Calculated properties

| Formula | Space group | System | Method | Calculated E_gap [eV] | experiment |
|---|---|---|---|---|---|
| Ba₄NiP | P2/m | lattice fixed to that of Ba₄PtP | SG4 | 0.00 | - |
| Ti5Pt | Cmmm | - | DFT-r2SCAN | 0.00 | - |
| InGa₂TeSe₂ | P3m1 | pressurized to 0.5 GPa | HSE06+D3 | 0.93 | - |
| MoSe₂ | P6̄m2 | - | SOGGA11 | 1.23 | MoSe2 (2H, P63/mmc): band gap 1.08 eV (300 K, photocurrent spectroscopy) |
| C₁₈H₁₄O₂S₂ | P1̄ | pressurized to 2 GPa | HISS | 1.29 | - |
| C₆Cl₂N₄S₂ | P2₁/c | - | HSE06+D3 | 1.94 | - |
| Sn3Ge2Si7 | P3m1 | +1% biaxial strain in the (11-20) plane | HISS+SOC | 0.82 | - |
| VSeS | Pm | ferromagnetically ordered | HSE06+D3(BJ) | 0.00 | - |
| VSnNbS₆ | R3 | - | TASK | 0.00 | - |
| LaMgPS | R-3m | - | DFT-HSE06 | 2.03 | - |
| tetragonal perovskite KNbO₃ | - | +3.6% [110]/[001] shear strain | r²SCAN0 | 4.43 | - |
| MgCoZn₂O₆ | R3 | pressurized to 5 GPa | WC | 0.00 | - |